| Compound | Space group | Case | experimental value | Method | Result |
|---|---|---|---|---|---|
| In2AlAs3 | I-4m2, no. 119 | - | - | GGA-PBE | atomic volume 27.4 Å³ per atom |
| HfZr3O8 | Amm2 | +2.25% uniaxial strain along [010], other dimensions held | - | CHGNet 0.3.0+D3(BJ) (machine-learned potential) | strain energy 5.402 meV per atom; axial stress under uniaxial loading (tensile positive) 6.497 GPa |
| CuMnSb | I-4m2, no. 119 | - | CuMnSb (F-43m): ordered moment 3.8 μB (single crystal, for Mn, single-crystal neutron diffraction at low temperature) | r2SCAN meta-GGA | DOS within ~0.4 eV of EF 0.177 states/eV per atom; maximum local spin moment 4.195 μ_B |
| InCrV2O8 | C2/m, no. 12 | (001) in-plane biaxial strain of -1% | - | GGA-PBE | net magnetization 0.25 μB per atom |